With GGA-PBEsol, we obtain for a neutral Mg-on-Au antisite (next to 6 Au and 8 Mg) in Mg4Au3Ge (P4/mmm) (32-atom cell, from the pure elements) a defect formation enthalpy ΔHf of 1.00 eV.
Calculations on the Se_S defect (site 4 of 4) in In₅RbS₈ (C2/m) (substitution level 1/16) with r²SCAN+SOC (remark: doubtful: it includes the strain energy of another functional's geometry) yield a substitution energy of 0.24 eV.
With r²SCAN, we obtain for Fe substituting for Co (site 1 of 2) in Sc5Co4Ni (P4/mmm) (1 in 16) a unit-cell parameter a of 3.142 Å, a length of lattice vector c of 15.76 Å, a mean dopant-site bond length (CN = 8) of 2.743 Å and a relative change in mean atomic volume of 0.398 %.
Calculations on Pb substituting for Sn in Sn2Ge3Si3 (Amm2) (1 in 8) with optB88-vdW (remark: doubtful: the k-points may have missed a band edge, or a crossing of bands) yield a computed HOMO-LUMO gap of 0.033 eV.
Calculations on the Al_As⁰ defect (site 5 of 6) in AlGa₂As₃ (P3m1) (36-site supercell, all Δμ = 0 relative to the elemental phases) with DFT-LDA (remark: doubtful: it includes the strain energy of another functional's geometry) yield a defect formation enthalpy ΔHf of 2.26 eV.
Calculations on PdMnO₄ (C2/m) with r²SCAN (remark: not the ground state) yield a magnetic moment of 0.50 μB per atom.
Calculations on NiFeCaSi₂ (I4̄m2) with GGA-PBEsol yield an average DOS within approximately ±0.2 eV of the Fermi level of 0.489 states/eV per atom, a polycrystalline shear modulus in the Voigt-Reuss-Hill approximation of 82.63 GPa, an isotropic Young's modulus in the Voigt–Reuss–Hill (VRH) scheme of 202.3 GPa, an elastic stiffness coefficient c11 of 226.5 GPa, an elastic stiffness coefficient c12 of 80.48 GPa and an elastic stiffness coefficient c13 of 75.17 GPa.
With r²SCAN, we obtain for the In_Ge defect (site 1 of 2) in ZnBeGe₂As₄ (I4̄) (25% In substitution) a unit-cell parameter a of 5.569 Å, a length of lattice vector c of 11.19 Å, a mean dopant-site bond length (CN = 4) of 2.598 Å and a relative change in mean atomic volume of 2.714 %.
With HSE, we obtain for the V_Se⁰ defect in Pb₇S₅Se₂ (R3̄m) (simulation box of 42 atoms) a computed max. energy gap near EF of 0.651 eV and a computed HOMO-LUMO gap of 0.651 eV.
With r²SCAN, we obtain for the Br_S defect in InTi₂S (R3̄m) (14.3% Br substitution) an average DOS within approximately ±0.4 eV of the Fermi level of 0.831 states/eV per atom.
With MACE-MPA-0 (machine-learned potential), we obtain for WTiC2 (P31m) a polycrystalline shear modulus in the Voigt-Reuss-Hill approximation of 52.93 GPa, an isotropic Young's modulus in the Voigt–Reuss–Hill (VRH) scheme of 149.0 GPa, an elastic stiffness coefficient c11 of 345.1 GPa, an elastic stiffness coefficient c12 of 288.7 GPa, an elastic stiffness coefficient c13 of 167.6 GPa and an elastic stiffness coefficient c33 of 490.0 GPa.
With EAM (force field), we obtain for AuTiZr₂ (P4/mmm) a B0 of 117 GPa.
Measurements on AuCsO (I4/mmm) find a volume of 26.54 Å³/atom (diffraction). With r²SCAN, we obtain for AuCsO (I4/mmm) an atomic volume of 27.0 Å3/atom.
With r²SCAN, we obtain for a slab cut parallel to the (101) plane of La₂CaO₂ (thickness t ≈ 12 Å (ordered-cell indices)) an average DOS within approximately ±0.2 eV of the Fermi level of 0.865 states/eV per atom.
With LDA (VWN), we obtain for the (101) facet of AgAu₄Mn (P4/mmm) (film 9.4 angstroms in thickness) (remark: not the ground state) a largest on-site spin moment of 3.986 μ_B.
Calculations on Cr substituting for Co (site 2 of 2) in Co2B2O5 (P-1) (1 in 8) with HSE yield a unit-cell parameter a of 3.192 Å, a b of 6.146 Å, a length of lattice vector c of 9.212 Å, a mean dopant-site bond length (CN = 6) of 1.993 Å and a relative change in mean atomic volume of -0.238 %.
Calculations on Co₄TaTi₅ (P4/mmm) with r²SCAN yield a unit-cell parameter a of 2.987 Å, a length of lattice vector c of 15.91 Å, a mass density of 7.673 g/cm3, an average nearest-neighbor distance of 2.618 Å and a minimum nearest-neighbour distance of 2.585 Å.
With HSE, we obtain for Ti5Re3 (Pmm2) a computed band gap Eg of 0.00 eV.
Calculations on Ca₂NF (Fd3̄m) with PBEsol+D3(BJ) (remark: doubtful: it includes the strain energy of another functional's geometry) yield a ΔHf of -2.43 eV per atom.
With r²SCAN, we obtain for the Re_Mo defect in MoNbGe₄ (C2/m) (substitution level 1/6) a substitution energy of 0.55 eV.
Calculations on the (110) facet of MoW₂Nb (F4̄3m) (film 9.0 angstroms in thickness) with HSE12 yield a computed band gap Eg of 0.00 eV.
With r²SCAN+D3(BJ)-ATM, we obtain for Ga substituting for Zn (next to 1 Se and 3 Te) in HgZn3SeTe3 (Amm2) (1 in 12) a substitution energy of 1.07 eV.
With r²SCAN, we obtain for Pb substituting for Fe in CoCrFeO4 (Imma) (1 in 4) (remark: not the ground state) an average DOS within approximately ±0.4 eV of the Fermi level of 0.219 states/eV per atom, a spin polarization near the Fermi level of -32.29 %, a total spin moment ms of the cell of 38.11 μ_B and a largest on-site spin moment of 3.869 μ_B.
With GGA-PBEsol, we obtain for the (001) facet of BiAuTe (P2₁3) (film 3.4 angstroms in thickness) a computed band gap Eg of 0.56 eV.
As measured, CoGeO3 (C2/c) has an ordered moment of 2.86 μB (single crystal, for Co, 3 K, single-crystal neutron diffraction). Calculations on CoGeO3 (C2/c) with TASK yield a largest on-site spin moment of 2.734 μ_B.
Calculations on Pb substituting for Bi in Ca2BiSbO6 (R3) (1 in 4) with HSE (remark: doubtful: it includes the strain energy of another functional's geometry) yield a substitution energy of 1.06 eV.
In the lab, undoped LuVO4 (I41/amd) shows a band gap of 3.87 eV (luminescence excitation spectra). With HSE, we obtain for Ga substituting for V in zircon-type LuVO4 (I41/amd) (1 in 6) a computed max. energy gap near EF of 3.108 eV, a computed HOMO-LUMO gap of 0.000 eV, a total spin moment ms of the cell of 2 μ_B and a largest on-site spin moment of 0.410 μ_B.
Calculations on the (110) surface of NbVCo2 (P4/mmm) (5.9 Å film) with GGA-PBEsol yield an average nearest-neighbor distance of 2.403 Å, a vertical distance between the film's topmost and bottommost nuclei of 4.138 Å and a minimum nearest-neighbour distance of 2.253 Å.
With GW (G0W0@PBEsol), we obtain for a two-dimensional (2D) nanosheet of Sn₂Zr₂S₇Se (Pm) (2-layer stack) a computed band gap Eg of 1.14 eV.
Calculations on Sc₅AsTe₅ (C2/m) with TASK yield an average DOS within approximately ±0.4 eV of the Fermi level of 0.375 states/eV per atom.
Calculations on Sb substituting for P in CuPS3 (P42/mnm) (1 in 8) with HSE yield a substitution energy of 0.98 eV.
With rev-vdW-DF2, we obtain for the Sc_Zr defect in C49 ZrSi₂ (10% Sc substitution) an average DOS within approximately ±0.4 eV of the Fermi level of 0.239 states/eV per atom.